Ba2GdNbO6 (I4/m): theory against experiment

### Lattice constant c
| source | value | notes |
|---|---|---|
| GGA-PBE | 8.61 Å | calculated |
| HSE | 8.542 Å | calculated |
| GGA-PBEsol | 8.52 Å | calculated |
| HSE06+D3 | 8.48 Å | calculated |
| revPBE+D3 | 8.579 Å | calculated |
| RPBE | 8.677 Å | calculated |
| PBE0 | 8.542 Å | calculated |
| BLYP | 8.696 Å | calculated |
| B3LYP | 8.621 Å | calculated |
| r²SCANh | 8.546 Å | calculated |
| r²SCAN+D4 | 8.549 Å | calculated |
| LDA | 8.455 Å | calculated |
| r²SCAN | 8.561 Å | calculated |
| r²SCAN+rVV10 | 8.54 Å | calculated |
| experiment | 8.511 Å | tetragonal |
| experiment | 8.515 Å | powder, 295 K, combined synchrotron X-ray and neutron Rietveld refinement |
| experiment | 8.52 Å | diffraction |